Simulation summary

In experiments on InN (P63mc), the Knoop hardness is 1140 kgf/mm² (wurtzite) and the Debye temperature is 660 K (298 K). In experiments on InN (P63mc), the C44 is 55 GPa (film, grazing-incidence inelastic x-ray scattering). PBE gives wurtzite InN (P6$_3$mc, no. 186) a C44 of 45.91 GPa, a Poisson's ratio from the Hill-averaged bulk and shear moduli of 0.311, a Vickers hardness (empirical model) of 7.855 GPa, a speed of sound (longitudinal, polycrystalline) of 5.377 km/s, a transverse elastic wave velocity in the polycrystal of 2.817 km/s and a Debye temperature derived from elastic moduli of 369.8 K.
r²SCAN gives Al$_3$InP$_2$As$_2$ (Pmm2, no. 25) a first-shell As bond distance (max.) of 2.596 Å.
Experiment gives YTaO4 (phase not stated) a density of 7.5 g/cm³ (Nb-activated phosphor). PBEsol predicts that YTaO4 (P21) has a unit-cell edge length a of 5.133 Å, a lattice parameter b of 5.178 Å, a c of 5.333 Å, a density of 7.892 g cm⁻³, a mean nearest-neighbour (NN) spacing of 2.036 Å and an angle between the a and c axes of the conventional cell of 97.61 deg.
PBEsol predicts that pyrite-type OsS$_2$ has a lowest ω$_{opt}$(Γ) (< 0 if imaginary) of 142.2 cm⁻¹.
PBEsol gives AlSc$_7$N$_8$ (C2/m, no. 12) (under uniaxial strain of -1.2% in the [100] direction) a first-shell Sc bond distance (max.) of 2.265 Å and a mean transverse normal strain of 0.271 %.
PBEsol gives SnSi$_2$Ge$_3$ (I$\bar{4}$m2, no. 119) (biaxially strained by -0.75% in the (001) plane) a unit-cell edge length a of 4.014 Å, a c of 17.30 Å, a density of 4.679 g cm⁻³, a mean nearest-neighbour (NN) spacing of 2.443 Å, a minimum first-shell distance around Si of 2.412 Å and a first-shell Si bond distance (max.) of 2.423 Å.
PBEsol predicts that Au$_2$Ba$_3$ (R$\bar{3}$, no. 148) (biaxially strained by -2% in the (0001) plane) has a strain perpendicular to the (0001) plane of 2.246 %.
PBE gives Al$_2$GaSb$_3$ (Cmcm, no. 63) a cell volume per atom of 29.0 A^3/atom.
PBE predicts that ErMn6Ag6 (C2/m) has an enthalpy of formation of 0.20 eV/atom.
PBE+D3(BJ) predicts that MoVSSe3 (P3m1) (+2% biaxial strain in the (0001) plane) has a unit-cell edge length a of 3.314 Å, a c of 12.20 Å, a density of 5.955 g cm⁻³, a mean nearest-neighbour (NN) spacing of 2.473 Å, a minimum first-shell distance around V of 2.362 Å and a first-shell V bond distance (max.) of 2.511 Å.
HSE06@PBE gives MgSn3O4 (P4mm) a theoretical band gap E$_g$ of 1.71 eV.
MACE-MPA-0 (machine-learned potential) predicts that B$_4$AlP$_4$As (Imm2, no. 44) has a compression modulus of 114 GPa.
PBEsol gives TiZrC$_2$ (P4/mmm, no. 123) an enthalpy of formation of -0.83 eV/atom.
PBEsol gives Ti$_2$HfZrSi$_4$ (Pmmm, no. 47) an enthalpy of formation of -0.58 eV/atom.
r²SCAN gives Sn$_2$GeSi (P$\bar{4}$m2, no. 115) (under uniaxial strain of -1% in the [110] direction) a theoretical lowest direct bandgap of 0.254 eV.
PBE predicts that La$_2$MgO$_4$ (I4/mmm, no. 139) (biaxially strained by +1.6% in the (001) plane) has a m$_e$* of 0.66 m_e.